Calculated properties

Within AM05, NaPb in No. 123 is found to have a calculated band gap of 0.0 eV.

Within AM05, ZrTaSiGe in Pmm2 (at 4 GPa) is found to have a calculated band gap of 0.0 eV.

S₅TaV in No. 107 was studied in SevenNet-l3i5 (machine-learned potential) (remark: without LO-TO splitting), where its top optical phonon equals 486 cm-1.

Within DFT (LDA), a two-dimensional (2D) nanosheet of AlBP₂ is found to have an ionization energy of 5.5 eV.

sodium orthoantimonate in No. 217 was studied in DFT-r2SCAN, where its hole mass (harmonic mean over directions) equals 2.232 m_e.

MgAl2SnO6 in R32 (at 8 GPa) was studied in SCAN, where its volume equals 9 Å³/atom.

Within DFT (LDA), CdMg₂O₄Zn in No. 123 (+3% (001) biaxial strain) is found to have a volume of 11 Å³/atom.

tin telluride in No. 216 was studied in DFT (LDA), where its volume equals 43 Å³/atom. As measured, SnTe (Fm-3m) has a volume of 31.55 Å³/atom (diffraction).

Within PBE+D3(BJ), Ca₂F₆Sr in No. 164 (-2.4% (0001) biaxial strain) is found to have a calculated band gap of 7.3 eV.

A two-dimensional (2D) nanosheet of AsBrZr (biaxial in-plane strain ε = +2%) was studied in DFT-PBEsol, where its calculated smallest direct gap equals 1.900 eV.

Nb₂TaW₂ in No. 139 (fixed TaW₂Mo₂ cell) was studied in PBE+SOC, where its density of states within about 0.2 eV of the Fermi level equals 0.721 states/eV per atom.

Within PBE0@PBE, Cd₂SSe in No. 115 (under uniaxial strain of +2% in the [100] direction) is found to have a calculated band gap of 2.3 eV.

SSe₇W₄ in No. 8 (-1% (001) biaxial strain) was studied in PBE+D3(BJ), where its lattice constant a equals 25.81 Å, its lattice constant b equals 3.232 Å, its lattice constant c equals 5.665 Å, its density equals 9.496 g/cm³, its mean distance to the nearest neighbour equals 2.499 Å and its shortest distance from S to its first shell of neighbours equals 2.411 Å.

CdHgSSe in P3m1 was studied in DFT-HSE06, where its calculated band gap equals 0.7 eV.

Within LAK, Nd2CuO4-type La₂O₄Pd (under an applied pressure of 2 GPa) is found to have a calculated band gap of 0.0 eV.

Al₂CHf₄N in No. 164 (+0.5% (0001) biaxial strain) was studied in PET-MAD-S 1.6 (machine-learned potential), where its energy relative to the unstrained cell equals 0.781 meV/atom and its mean in-plane stress, positive in tension equals 1.529 GPa.

Within SCAN, TlInBi2 in P4/mmm is found to have a density of states within about 0.2 eV of the Fermi level of 0.492 states/eV per atom.

A two-dimensional (2D) nanosheet of As₂Br₂ClI₃ was studied in DFT-PBE (remark: doubtful), where its electron affinity equals 4.0 eV.

Within DFT-PBE, CO₄Sn in No. 125 (remark: doubtful) is found to have a density of states within about 0.4 eV of the Fermi level of 0.082 states/eV per atom.

Within DFT-PBEsol, GeMoO₄ in No. 65 is found to have a net moment of 0.0 μB/atom.

Ga₄Se₃Te₃ in No. 5 was studied in DFT-PBEsol, where its energy of formation equals -0.4 eV/atom.

Within PBE+D3, GaIn₃P₄ in No. 115 (+1.6% (001) biaxial strain) is found to have an energy relative to the unstrained cell of 3.266 meV/atom and a mean in-plane stress, positive in tension of 1.421 GPa.

MgZnSn2O6 in R3 (+2% biaxial strain in the (0001) plane) was studied in DFT-PBE, where its volume equals 12 Å³/atom.

Within MS2, SnCdSe2 in P4/mmm (-1.2% uniaxial strain along [001]) is found to have a volume of 24 Å³/atom.